At the Boltzmann equation in r²SCAN+rVV10, with Ge's mass set to 114.8 level, In2CdGeN4 (space group I-42m) (temperature: 300, grain: 20, mass of: Ge, mass: 114.8) shows a coherence fraction κC/(κP + κC) at 300 K from r2SCAN BTE calculations with one element's mass modified of 0.00 %, a relative weight of four-phonon processes in the scattering of heat-conducting phonons at 300 K after changing the mass of one atomic species (r2SCAN Boltzmann transport) of 5.0 %, a phonon mean free path at 50% cumulative lattice thermal conductivity at 300 K (BTE, r2SCAN, one element's mass changed) of 215.9 nm, an a-axis lattice thermal conductivity κ_lat at 300 K with mass substitution on one element (r2SCAN, phonon BTE) of 40.36 W m-1 K-1, a phonon thermal conductivity along the b axis at T = 300 K from r²SCAN Boltzmann transport calculations with the mass of one atomic species modified of 40.36 W m-1 K-1 and a κL along c at 300 K (r2SCAN BTE, mass of one atomic species changed) of 38.14 W m-1 K-1.
According to r²SCANh, TiCo3O8 (space group P2_1/c) has an E_form of -1.57 eV/atom.
According to DFT (r2SCAN), OsSrO3 (space group Pnma) has a net magnetization of 0.40 μB/atom.
According to r²SCANh, GaSi4As (space group P212121) has a net magnetization of 0.00 μB/atom.
According to hybrid DFT (HSE06), Sn2OF2 (space group C2/m) has an E_form of -1.87 eV/atom.
According to strained cells' levels (r²SCAN, without spin-orbit coupling), Zn3Sb2Se6 (space group I-43m) (temperature: 900, bands: hse06, carriers: electrons, doping: 19) has a conduction-band deformation potential of 0.5 eV.
According to r²SCAN+rVV10, VMg3S4 (space group R-3m) has a net magnetization of 0.00 μB/atom.
According to hybrid DFT (HSE06), Ag3Be2AuSi2Se8 (space group P-4) has a calculated band gap of 2.16 eV.
According to r²SCAN+rVV10, InNdO3 (space group P6_3cm) has a bulk elastic modulus of 152 GPa.
At the r²SCAN+rVV10 level, Mg3BeSe4 (space group I-42m) shows a bulk elastic modulus of 57 GPa.
At the DFT (r2SCAN) level, TiMnO4 (space group Cmmm) shows a density of 4.70 g cm⁻³, a signed distance to the hull of all other phases (positive above) of 20 meV atom⁻¹ and a cohesive energy per atom of 5.86 eV/atom.
According to DFT (r2SCAN), Co6MnAs4 (space group P-6m2) has an E_form of -0.13 eV/atom.
According to r²SCAN+rVV10, the (0001) surface plane of Ga2MgS4 (space group R-3m) has an IP of 5.77 eV.
At the r²SCAN+U level, Mn2BaO3 (space group Immm) shows a density of 5.75 g cm⁻³.
At the r²SCAN+rVV10 level, DySb3Se6 (space group P2_1/m) shows an E_form of -0.72 eV/atom.
At the r²SCAN+rVV10 level, AlSbSe (space group Pm) shows a net magnetization of 0.00 μB/atom.
According to DFT (r2SCAN), ScMoC2 (space group R-3m) has a bulk elastic modulus of 255 GPa.
At the r²SCAN+DMFT at 600 K with a fixed double counting, paramagnetic, with an assumed rate for phonons level, GaMnN2 (space group Pna2_1) (double counting: fixed, bands: r2scan, kelvin: 600) shows a ρ_DMFT(600 K) of 364 uOhm cm and a paramagnetic DMFT Seebeck coefficient at 600 K of -7 uV/K.
At the DFT (r2SCAN) level, GaIn2AgCs2Te6 (space group C2/c) shows an E_form of -0.75 eV/atom.
According to HSE06+D3, 1T-SnSe2 has an atomic volume of 24.6 Å³/atom. Experiment gives it a volume of 25.73 Å³/atom (diffraction).
According to hybrid DFT (HSE06), Hf2IrCuSn2 (space group I-42d) has a net magnetization of 0.00 μB/atom.
At the PBEsol with the gap of HSE06, with independent particles level, PdOsZrHfSb2 (space group R3m) (gap: HSE06, wavelength: 365, period: 100, width: 30, height: 150) shows a film refractive index at 365 nm of 4.25 and a 365 nm k value of the film of 2.92.
According to DFT (r2SCAN), Al2BiS4 (space group P4/nnc) has a density of 3.75 g cm⁻³, a signed distance to the hull of all other phases (positive above) of -41 meV atom⁻¹ and a cohesive energy per atom of 4.07 eV/atom.
According to r²SCAN+rVV10, cinnabar (HgS) has a net magnetization of 0.00 μB/atom.